Formula & Symmetry & System & experimental value & Functional & Remark & Result \\
\hline
Y$_{2}$C$_{3}$Sb & C2/m & without spin polarization & - & r²SCAN+rVV10 & - & formation energy -0.44 eV/atom \\
beta-Si$_{3}$N$_{4}$ & - & (10$\bar{1}$0) facet & Si3N4 (phase not stated): mean surface energy = 1.8 J/m² (powder, clean, not oxidised) & r2SCAN & may be polar & specific surface energy 2.83 J m-2 \\
Cu$_{5}$Si$_{2}$S & I4/mmm & - & - & r2SCAN & - & magnetization M 0.00 μB/atom \\
Co$_{5}$Pd$_{3}$ intermetallic & P4/mmm & - & - & r2SCAN & - & formation energy 0.06 eV/atom \\
V$_{9}$InSn$_{2}$ intermetallic & Cmcm & (010) facet & - & r2SCAN & - & specific surface energy 1.48 J m-2 \\
barium nickel aluminum silicide (BaNiAlSi$_{2}$) & P$\bar{3}$m1 & - & - & r2SCAN & - & magnetization M 0.00 μB/atom \\
Na$_{3}$Os$_{5}$Pb$_{2}$ intermetallic & P3m1 & - & - & r2SCAN & - & formation energy -0.04 eV/atom \\
Mn7C & Pmm2 & - & - & r2SCAN & - & volume per atom 13.3 A^3/atom \\
CoGe & P21/c & double counting: fixed, bands: r2scan, kelvin: 600 & CoGe (P213): band gap = 0 eV (metallic, no gap) & r²SCAN+DMFT at 600 K with a fixed double counting, paramagnetic & - & DMFT gap in the paramagnetic phase 0.0 eV; mass enhancement m*/m from DFT+DMFT 1.35; linear specific-heat coefficient γ (DMFT, per f.u.) 0.8 mJ/(mol K²); largest dynamically screened local magnetic moment along a single axis in the paramagnetic phase (DMFT) 0.09 Bohr magnetons; largest instantaneous local magnetic moment along one axis from DMFT 1.37 Bohr magnetons \\
manganese nitride (Mn$_{2}$N$_{3}$) & P$\bar{3}$m1 & - & - & r2SCAN & - & magnetization M 0.00 μB/atom \\
Cr$_{5}$C$_{2}$Se & R$\bar{3}$m & - & - & r2SCAN & - & calculated E$_{gap}$ 0.00 eV \\
Ca$_{2}$CuIn intermetallic & Cm & - & - & r2SCAN & - & formation energy -0.32 eV/atom \\
molybdenum boride (Mo$_{7}$B$_{2}$) & P2$_{1}$/m & - & - & r2SCAN & - & mass per unit volume 9.56 g/cm^3; E$_{compound}$ − E$_{competing}$ phases 84 meV per atom; E$_{coh}$ 5.90 eV/atom; N(E$_{F}$) 0.47 per eV per atom \\
manganese iron germanide (Mn$_{2}$FeGe) & I$\bar{4}$m2 & - & - & r2SCAN & - & volume per atom 13.0 A^3/atom \\
magnesium zirconium telluride (MgZrTe$_{3}$) & Pc & - & - & r²SCAN+rVV10 & - & mass per unit volume 5.02 g/cm^3; E$_{compound}$ − E$_{competing}$ phases 42 meV per atom; E$_{coh}$ 4.07 eV/atom; N(E$_{F}$) 0.09 per eV per atom \\
TeSe$_{5}$ & C2 & - & - & r²SCAN+rVV10 & - & incompressibility 22 GPa \\
AgNbSiS$_{4}$ & R$\bar{3}$m & - & - & r²SCAN+rVV10 & - & volume per atom 18.2 A^3/atom \\
LaFe5P3 & Cmcm & (150) surface & - & r2SCAN & - & specific surface energy 1.43 J m-2 \\
Sr3VSb3 & Cmce & - & - & r2SCAN & - & formation energy -0.95 eV/atom \\
VPd$_{5}$Cu$_{2}$ intermetallic & P4/mmm & double counting: fixed, bands: pbesol, kelvin: 600 & - & PBEsol+DMFT at 600 K with a fixed double counting, paramagnetic & - & DMFT gap in the paramagnetic phase 0.0 eV; mass enhancement m*/m from DFT+DMFT 1.48; linear specific-heat coefficient γ (DMFT, per f.u.) 16.0 mJ/(mol K²); largest dynamically screened local magnetic moment along a single axis in the paramagnetic phase (DMFT) 0.83 Bohr magnetons; largest instantaneous local magnetic moment along one axis from DMFT 2.10 Bohr magnetons \\
sodium manganese nitride (Na$_{2}$MnN$_{2}$) & Ibam & - & - & PBEsol & - & mass per unit volume 3.40 g/cm^3; E$_{compound}$ − E$_{competing}$ phases -10 meV per atom; N(E$_{F}$) 0.29 per eV per atom \\
ScGa2N3 & P3m1 & no spin & - & r2SCAN & - & formation energy -0.82 eV/atom \\
palladium osmium oxide (PdOs$_{2}$O$_{6}$) & Immm & - & - & r2SCAN & - & calculated E$_{gap}$ 0.00 eV \\
titanium selenide (Ti$_{2}$Se) & P4/nmm & - & - & r2SCAN & - & mass per unit volume 5.08 g/cm^3; E$_{compound}$ − E$_{competing}$ phases 73 meV per atom; E$_{coh}$ 4.82 eV/atom; N(E$_{F}$) 0.61 per eV per atom \\
monoclinic Fe$_3$SrCsO$_6$ & P2$_1$ & - & - & r²SCAN+U & - & incompressibility 60 GPa \\
LaMgCu4 & F-43m & - & - & r2SCAN & - & magnetization M 0.00 μB/atom \\
Cs$_{5}$KAsI$_{3}$ & Amm2 & - & - & r2SCAN & - & magnetization M 0.00 μB/atom \\
nickel cobalt scandium fluoride (NiCoScF$_{7}$) & P2$_{1}$/c & - & - & r²SCAN+U & - & mass per unit volume 4.04 g/cm^3; E$_{compound}$ − E$_{competing}$ phases 24 meV per atom \\
strontium nickel oxide (Sr$_{4}$Ni$_{2}$O$_{7}$) & C2/m & - & - & r²SCAN+U & - & modulus of rigidity 60 GPa; E-modulus 153 GPa \\
mercury niobium selenide (HgNbSe$_{3}$) & P1 & - & - & r²SCAN+rVV10 & - & largest local moment 0.51 Bohr magnetons; saturation magnetic polarisation J$_{s}$ 0.00 T; FM stabilisation energy against the most favourable competing order -2 meV per magnetic atom \\
MgMn2Pd3 & P4/mmm & - & - & r2SCAN & - & mass per unit volume 8.23 g/cm^3 \\
potassium cobalt oxide (K$_{2}$CoO$_{3}$) & Cmcm & - & - & HSE06 & - & calculated direct band gap 3.11 eV \\